DFT results

Within HSE, Ga_Ni (4-fold site) in Ni2Mo3O8 (P63mc, hexagonal) (1 out of 4) is found to have a theoretical maximum gap around the Fermi energy of 1.776 eV, a theoretical energy gap between occupied and unoccupied states of 0.543 eV and a maximum site-projected spin moment of 1.759 Bohr magnetons. In experiments on undoped Ni2Mo3O8 (polar hexagonal A2Mo3O8 (kamiokite type), P63mc), the band gap is 1.7 eV (single crystal, optical transmittance).
KRh2P2 (I4/mmm, tetragonal) was studied in HSE, where its electronic density of states near the Fermi level (within about 0.2 eV) equals 0.226 states/eV per atom.
Within r²SCAN, IrNi (I41/amd) is found to have a lattice parameter a of 3.638 Å, a unit-cell edge length c of 7.510 Å, a volumetric mass density of 16.77 g/cm3, an average nearest-neighbor distance of 2.573 Å and a min. internuclear distance of 2.573 Å.
Within HSE, the (0 1 0) face of ScRh6Ga5 (Cmmm, orthorhombic) (6.4 Å thick) (remark: doubtful: it includes the strain energy of another functional's geometry) is found to have a surface energy per unit area of 1.68 J/m².
Neutral V_H (site 4 of 4) in a sheet of CuC3NH4I (40-atom supercell) was studied in r2SCAN+rVV10, where its ionization potential (IP) equals 4.55 eV.
Within HSE, Ga_Ti in Heusler TiCu2Al (doped with 12.5% gallium) is found to have an electronic density of states near the Fermi level (within about 0.4 eV) of 0.303 states/eV per atom.
Na3Mg2BiO6 (C2/m, monoclinic) was studied in DSH+SOC (remark: doubtful), where its theoretical maximum gap around the Fermi energy equals 5.173 eV.
Within PET-OMat-S (machine-learned potential), Ga_Sn in K2NbSnO6 (Fm-3m, cubic) (1 out of 4) is found to have an energy of substitution of 1.62 eV.
MnTi2S4 (C2/m, monoclinic) was studied in r²SCAN (remark: doubtful), where its lattice parameter a equals 13.19 Å, its unit-cell parameter b equals 3.478 Å, its unit-cell edge length c equals 6.052 Å, its volumetric mass density equals 3.729 g/cm3, its average nearest-neighbor distance equals 2.460 Å and its conventional-cell β equals 116.5 deg.
Ca2LaZn2Ga2 (R-3m) was studied in OFR2, where its electronic density of states near the Fermi level (within about 0.2 eV) equals 0.470 states/eV per atom.
Within PET-OMAD-S (machine-learned potential), neutral Si_Ge in Zr2Ti2GeSi (P4mm, tetragonal) (24-atom cell, μi = μi(pure element)) is found to have a defect formation energy of -0.07 eV.
Ni2Sn2Sb (P21/m) was studied in PET-OMat-S (machine-learned potential), where its isotropic shear modulus μ (Hill approximation) equals 27.39 GPa, its Young's modulus (Voigt–Reuss–Hill average) equals 73.92 GPa, its isotropic Poisson ratio (VRH) equals 0.349, its aggregate compressional wave velocity VP equals 3.810 km s⁻¹, its transverse acoustic velocity vT in polycrystalline form equals 1.834 km s⁻¹ and its θD^el equals 228.3 K.